First-principles data

CoNiCu(1 0 0) (I4mm, tetragonal), slab thickness = 3.7 Å | DFT-PBE | magnetic moment: 0.82 μB per atom
TiNbC₂(112̄0) (R3̄m, rhombohedral), slab thickness = 7.7 Å | DFT-PBEsol | surface energy: 3.67 J/m^2
stishovite (SiO2) (P42/mnm), (110) surface, 6.0 Å film | PBE+D3 | ionization potential: 8.14 eV [experimental value: SiO2 (amorphous): ionisation energy = 9.4 eV]
NbSSe (P3̄m1, trigonal), 2D sheet, N = 4 layers | DFT (LDA) | DOS within ~0.2 eV of E_F: 0.880 states/eV per atom
Ba₃Sn₂RuO₉ (P3̄m1, trigonal) | SevenNet-0 (machine-learned potential) | volume: 14.4 Å^3/atom
stannic fluoride (I4/mmm, tetragonal), +0.8% biaxial strain in the (001) plane | rev-vdW-DF2 | lattice constant a: 4.157 angstrom | c lattice constant: 7.855 angstrom [experimental value: unstrained SnF4 (SnF4 type, I4/mmm): a = 4.048, c = 7.93 Å]
BaTiO3 (Amm2) | MACE-MPA-0 (machine-learned potential) | volume: 13.5 Å^3/atom [experimental value: volume = 12.85 Å³/atom (diffraction)]
BaMg2 (P63/mmc), (10-10) surface, 11.4 Å film | DFT (r2SCAN) | work function Φ: 2.32 eV